Simulation summary

LAK run on TiW3CN3 (P3m1, #156) finished: net moment = 0.11 μB per atom
PBE run on Lu2Mn5Ga9 (I4/mmm) finished: net moment = 0.42 μB per atom
PBE run on CoCuAl (F-43m, #216), +0.5% biaxial strain in the (111) plane finished: net moment = 0.21 μB per atom
LDA run on hexagonal Laves phase NbFe2, -3% biaxial strain in the (0001) plane (remark: doubtful) finished: net moment = 0.16 μB per atom
r²SCAN run on HgCoMn4O8 (F-43m, #216) finished: net moment = 0.93 μB per atom
r²SCAN run on SmCo2Al3 (P6/mmm, #191) (remark: doubtful: the run may have ended in a false, metastable or unconverged electronic or spin state) finished: net moment = 1.27 μB per atom
RPBE run on C14 TaCo2 (P63/mmc, #194), spins ferromagnetic finished: net moment = 0.19 μB per atom
PBE run on murashkoite (FeP), +3% biaxial strain in the (010) plane finished: net moment = 0.00 μB per atom
TPSS run on PbRuO4 (Cmmm, #65), at 12 GPa finished: net moment = 0.00 μB per atom
revPBE run on MnTa (Pmmn) (remark: not the ground state) finished: net moment = 1.22 μB per atom
PBE run on Fe9PtNi2 (P4/mmm, #123), at 15 GPa finished: net moment = 2.08 μB per atom
LDA run on Fe3Ge (Fm-3m, #225) finished: net moment = 1.32 μB per atom [expt.: saturation moment per atom = 1.323 μB (saturation magnetisation)]